InGa₂P₃ (I4̄m2, tetragonal), pressure: 2 GPa by PET-MAD-S 1.6 (machine-learned potential) -> volume 21 Å³ per atom
moganite (SiO2) (C2/c) by HSE -> volume 13 Å³ per atom [observed: volume = 12.67 Å³/atom (298 K, diffraction)]
Sc2GaP (Cmcm), +0.5% biaxial strain in the (001) plane by HSE -> volume 20 Å³ per atom
In₂ZnZrN₄ (Pm, monoclinic) by SCAN+rVV10 -> volume 15 Å³ per atom
InGa2AlAs4 (P-42m) by optB88-vdW -> volume 25 Å³ per atom
ordered Ba₀.₅Sr₀.₅MoO₄ (I4̄m2, tetragonal) by WC -> volume 18 Å³ per atom
TaAsO (P21/c) by HSE -> volume 15 Å³ per atom
Ag₂HgSnS₃Te (Cm, monoclinic) by rev-vdW-DF2 -> volume 27 Å³ per atom
LaRu2Al2 (I4/mmm) by r²SCAN -> volume 19 Å³ per atom
BeCdSe₂ (P4̄m2, tetragonal), -0.5% (001) biaxial strain by GGA-PBEsol -> volume 22 Å³ per atom
CaMgSe2 (R3m) by DFT-LDA -> volume 22 Å³ per atom
Co₆SiGe₂ (P6̄2m, hexagonal) by GGA-PBEsol -> volume 11 Å³ per atom
ZrIn2 (Fddd) by DFT-LDA -> volume 22 Å³ per atom
SrSnP (P4/nmm, tetragonal) by r²SCAN -> volume 29 Å³ per atom
Ag₂TeI₄ (I4/m, tetragonal), +0.8% (100) biaxial strain by r²SCAN -> volume 38 Å³ per atom
ordered Ta₀.₇₅Nb₀.₂₅As (C2, monoclinic) by GGA-PBEsol -> volume 17 Å³ per atom
ScCoRhSi₂ (I4̄m2, tetragonal) by r²SCAN -> volume 14 Å³ per atom
Si₃Ge₂Sn (P3m1, trigonal), under uniaxial strain of -0.8% in the [0001] direction by SCAN+rVV10 -> volume 23 Å³ per atom
CuGaSe2 (P42/m) by GGA-PBEsol -> volume 26 Å³ per atom [observed: CuGaSe2 (I-42d): volume = 21.76 Å³/atom (293 K, diffraction)]
CsNa2BiF6 (R3) by HISS+SOC -> volume 18 Å³ per atom
Ni₂PtAg₃Bi₆ (R3̄, rhombohedral), -1% (0001) biaxial strain by GGA-PBEsol -> volume 22 Å³ per atom
Zr6WPt (I4/mmm), -1.6% uniaxial strain along [110] by HSE -> volume 21 Å³ per atom
Mg8SeSTe6 (Pm), +2% uniaxial strain along [010] by HSE -> volume 31 Å³ per atom
TiNiSi₄ (C2/m, monoclinic) by HSE -> volume 14 Å³ per atom
Ga3C (R-3m) by PET-OMat-S (machine-learned potential) -> volume 15 Å³ per atom
ordered Zr₂Si₀.₇₅Ge₀.₂₅ (P422, tetragonal) by r²SCAN -> volume 20 Å³ per atom
ordered HgTe₀.₇₅S₀.₂₅ (P4̄3m, cubic) by r²SCAN -> volume 33 Å³ per atom
SrMgGaAl₂ (Imm2, orthorhombic) by DFT-LDA -> volume 22 Å³ per atom
FeIrSi2 (P4/mmm) by HSE -> volume 12 Å³ per atom
Cu₂HgBrCl₂I (P1, triclinic) by HSE -> volume 29 Å³ per atom
YInSc₂Te₂ (P4mm, tetragonal) by GGA-PBEsol -> volume 25 Å³ per atom
Zr5VN6 (P-3m1) by PET-OMAD-S (machine-learned potential) (remark: not the ground state) -> volume 11 Å³ per atom